LDA run on (11-20)-oriented Ga3Al2P2Sb3 surface (R3m), d_slab = 8.3 Å finished: ionization energy = 5.1 eV
rVV10 run on W2MoReS8 (Imm2), neutral Mo-on-W antisite, 24-atom cell finished: mean density of states in a window of roughly ±0.4 eV centred on EF = 0.266 states/eV per atom
LDA run on InGa3Se4 (Cm), freestanding sheet, 2-layer-thick film finished: harmonic average of the effective mass of holes over crystal directions = 2.596 m₀
r²SCAN run on Rb4In4Po3Te (Cm) finished: energy of mixing ΔE_mix (reference states: RbInPo and RbInTe, both in space group Cmcm) = 1.236 meV atom⁻¹
r2SCAN+rVV10 run on VIrCoAl (F-43m), neutral iridium-on-aluminum antisite (Ir_{Al}), calculated in a cell of 32 atoms (remark: doubtful: the average over energy may be far from the value at the Fermi level itself, and can even change the other way) finished: spin polarisation in the vicinity of the Fermi level = 54.72 %
BEEF-vdW run on CrPd6Zn (Pmmm), gold incorporated on the palladium sublattice (AuPd) (next to 2 Cr, 8 Pd and 2 Zn), site fraction 1/24 finished: mean density of states in a window of roughly ±0.4 eV centred on EF = 0.925 states/eV per atom, total magnetic moment per cell = 0.000 μB, highest spin moment of any atom = 2.997 μB
HSE06 run on hexagonal YGaO3 (P63cm), Ti substituting for Ga, 1 in 6 finished: theoretical largest energy gap near the Fermi level = 4.066 eV, theoretical occupied-unoccupied gap = 0.000 eV
GGA-PBEsol run on (010)-oriented MgCdZn3Te5 surface (Cm), d_slab = 6.6 Å finished: γ_surf = 0.3 J/m^2
r²SCAN run on Ti2PtSi2 (P4/mbm), neutral Ti vacancy, 30-atom cell finished: average outward breathing displacement of the defect's nearest neighbours = -0.029 angstrom, max. displacement of host atoms = 0.189 angstrom
GGA-PBEsol run on (110)-oriented NaCl-type PuAs surface, d_slab = 12.2 Å finished: mean density of states in a window of roughly ±0.2 eV centred on EF = 3.947 states/eV per atom, spin polarisation in the vicinity of the Fermi level = 98.65 %, highest spin moment of any atom = 5.201 μB
HSE06 run on Sr2MnGe2O7 melilite finished: theoretical largest energy gap near the Fermi level = 3.222 eV, theoretical occupied-unoccupied gap = 3.222 eV, highest spin moment of any atom = 4.255 μB [observed: band gap = 3.5 eV (powder, diffuse reflectance), ordered moment = 3.99 μB (for Mn, 2.5 K, neutron powder diffraction)]
mBEEF run on HfNbCSn (P-3m1), neutral hafnium vacancy (VHf), calculated in a cell of 32 atoms finished: mean density of states in a window of roughly ±0.4 eV centred on EF = 0.374 states/eV per atom